Simulation summary

1. demicheleite-(Cl) (BiSCl) in Pnma: HSE06+D3 calculated smallest valence-to-conduction band separation at the same k-point 2.59 eV [experimental value: band gap 1.89 eV (SbSI type)]
2. Cd2EuP2 in P-3m1, trigonal: B3LYP calculated smallest valence-to-conduction band separation at the same k-point 1.07 eV [experimental value: band gap 1.23 eV (4 K, infrared transmission edge)]
3. Ag2GeIn2Se6 in Cc, monoclinic, geometry optimized at the r²SCAN+rVV10 level: HSE06 calculated smallest valence-to-conduction band separation at the same k-point 1.35 eV [experimental value: optical gap 1.55 eV (single crystal, 300 K)]
4. spinel CdFe2O4 in Fd-3m, cubic: HSEsol calculated smallest valence-to-conduction band separation at the same k-point 3.36 eV [experimental value: CdFe2O4 (alloy, Fd-3m): smallest direct gap 2.1 eV (film, 130 nm, optical absorption)]
5. CsIO3 in R3m, rhombohedral, r²SCAN-relaxed geometry: G0W0@r2SCAN calculated smallest valence-to-conduction band separation at the same k-point 5.52 eV [experimental value: band gap 4.2 eV (powder)]
6. Cd4As2I3 in Pa-3, on the r2SCAN+rVV10 structure: HSE06 calculated smallest valence-to-conduction band separation at the same k-point 2.24 eV
7. PbCu2O2 in C2/c, on the r2SCAN structure: PBE0 calculated smallest valence-to-conduction band separation at the same k-point 2.42 eV [experimental value: band gap 1.7 eV (powder, optical measurement)]
8. jeppeite (K2O13Ti6): PBE0 calculated smallest valence-to-conduction band separation at the same k-point 5.38 eV [experimental value: band gap 3.5 eV (powder)]